Simulation summary

vdW-DF2 run on α-elemental chromium, (001) surface, 7.0 Å thick film (remark: doubtful) finished: WF = 3.49 eV [experiment: Cr (Im-3m): work function = 4.4 eV (photoelectric)]
RPBE run on TaS2 (tantalum disulphide) (R-3m), atomically thin sheet, 4 monolayers finished: WF = 4.98 eV [experiment: TaS2 (P63/mmc): work function = 5.6 eV]
DFT-PBE run on NiAl2 (Immm), (001) surface, 8.0 Å film finished: WF = 4.12 eV
DFT-PBE run on CaAl2Ge2 (P-3m1), (10-11) surface, 9.7 Å thick film finished: WF = 4.18 eV
DFT-PBE run on dhcp cobalt metal, (0001) surface, 14.1 Å thick film finished: WF = 4.93 eV [experiment: Co (hcp, P63/mmc): work function = 5.1 eV ((0001) face, 300 K, photoemission)]
DFT-PBEsol run on Rh2CoNi2Al5 (C2/m), (100) surface, 17.6 Å thick film finished: WF = 4.40 eV
PW91 run on PtNiGe2 (Pmc21), (010) surface, 6.0 Å thick film finished: WF = 4.56 eV
DFT-PBE run on W2Mo (I4/mmm), (001) surface, 18.9 Å film finished: WF = 3.39 eV
DFT-PBEsol run on LaY (P63/mmc), (10-10) surface, 9.6 Å thick film finished: WF = 3.28 eV
DFT-PBEsol run on ordered Ta0.5Nb0.5Te4 (P422), (100) surface, 19.4 Å thick film finished: WF = 4.67 eV
AM05 run on CsSi (cesium monosilicide) (Cmcm), (001) surface, 5.8 Å thick film finished: WF = 2.45 eV
DFT-PBE run on α-Ti (P63/mmc), (0001) surface, 13.8 Å film finished: WF = 4.39 eV [experiment: work function = 4.45 eV (hcp, (0001) face)]